Q: What does r2SCAN+rVV10 give for orthorhombic PtIrBrCl7 (001) in C222, No. 21?
A: The specific surface energy is 0.15 J m-2.

Q: What does DFT-r2SCAN give for CaNi in R-3m?
A: The net magnetic moment μ is 0.00 μ_B/atom.

Task: estimate the DFT-r2SCAN result for CsCl-type rhodium aluminide (210).
Answer: specific surface energy 2.36 J m-2

Q: What does r2SCAN+rVV10 give for tetragonal ThPt2Ge2 (102) in P4/nmm, No. 129?
A: The electron work function is 4.22 eV.

Q: What does our DFT code (PBE-D3) give for Ge in FER-type silica with 2 Ge?
A: The CH3CN binding energy is 68.3 kJ mol⁻¹, the mass density is 2.03 g/cm^3 and the maximum diameter of a sphere that can diffuse through is 3.9 Å.

Task: estimate the DFT-PBE result for hexagonal close-packed lutetium (10-12).
Answer: electron work function 2.90 eV
Experiment gives Lu (P63/mmc) a work function of 3.3 eV (experimental value quoted from Michaelson's 1977 compilation).

Task: estimate the DFT-HSE06 result for orthorhombic Be4GaSbTe4 in Imm2, No. 44.
Answer: calculated min. direct gap 1.95 eV

Task: estimate the DFT-r2SCAN result for orthorhombic Sc4Al8H in Amm2, No. 38.
Answer: mass density 3.03 g/cm^3, cohesion energy 4.10 eV atom⁻¹ and Fermi-level density of states 0.462 per eV per atom

Q: What does r2SCAN+rVV10 give for tetragonal Nb3Rh2In2 (001) in I4/mmm, No. 139?
A: The specific surface energy is 0.69 J m-2.

Task: estimate the VASP (PBEsol) result for GaAs:Ge (N_Ge = 10^17.9 cm⁻³, T_growth = 1000 °C, anion share = 0) (remark: in holes, at the solubility limit).
Answer: log10 of the doping limit per cubic centimeter 20.47

Task: estimate the DFT code (PBEsol) result for BN: monolayer hexagonal BN with 3 C added and 1 N removed, structure 0f7be6.
Answer: energy change from the start 0.68 eV

Q: What does DFT-r2SCAN give for orthorhombic LaPdGe2 (111) in Cmcm, No. 63?
A: The electron work function is 3.56 eV.

Task: estimate the DFT code (PBEsol) result for Si: silicon with 2 C, 1 N and 1 H added, and 1 Si removed, structure 5289f4.
Answer: energy change from the start 0.54 eV

Task: estimate the r2SCAN+D4 result for trigonal TiTeS in P3m1, No. 156.
Answer: mass density 4.74 g/cm^3, energy above the lowest-energy combination of other phases 20 meV atom⁻¹ and Fermi-level density of states 0.30 per eV per atom

Task: estimate the DFT-r2SCAN result for Cu2ZnSiO4 in C2/m.
Answer: calculated VBM–CBM gap 1.49 eV

Task: estimate the r2SCAN+U result for orthorhombic Ba2CrO4 in Pnma, No. 62.
Answer: mass density 5.47 g/cm^3 and energy above the lowest-energy combination of other phases -24 meV atom⁻¹

Task: estimate the DFT-r2SCAN result for Ba2HfZrO6 in Fm-3m.
Answer: heat of formation -3.64 eV atom⁻¹

Task: estimate the DFT-r2SCAN result for the (01-11) face of trigonal actinium oxide (Ac2O3) in P-3m1, No. 164.
Answer: specific surface energy 0.71 J m-2

Q: What does r2SCAN+rVV10, averaged at 300 K give for trigonal InGeAsO6 in P312, No. 149?
A: The average hole effective mass is 4.42 m_e.

Task: estimate the DFT code (r2SCAN) result for SnS, doped with 10^20.22 cm⁻³ Na, grown at 370 °C with anion share 1.
Answer: log10 of the hole concentration in cm⁻³ 20.22, log₁₀ of the charge carried by compensating defects in e per cm³ 14.14 and μ − μ_sat -0.0117 eV

Q: What does PBEsol interface lineup with HSE06 bulk band edges including spin-orbit coupling give for CoSi2 on Si, type B, doped to 2 × 10²⁰ cm⁻³?
A: The electron barrier height is 0.670 eV.

Task: estimate the VASP (PBEsol with hybrid band edges) result for SnSe, doped with 10^19 cm⁻³ Na, grown at 500 °C with anion share 1 (remark: in holes, at the solubility limit).
Answer: log10 of the doping limit per cubic centimeter 20.05

Task: estimate the the study of a defect (r2SCAN, against HSE06's band edges) result for the point defect H(i) in trigonal LuGeSbO6 in P312, No. 149.
Answer: energy of formation of the defect with the Fermi energy at the gap centre, in the growth limit that favours it 0.08 eV and defect formation energy of the +1 hydrogen interstitial at the valence band edge with respect to gaseous H2 -2.58 eV

Q: What does r2SCAN+rVV10 give for hexagonal KNbTe2 in P6_3/mmc, No. 194?
A: The net magnetic moment μ is 0.00 μ_B/atom.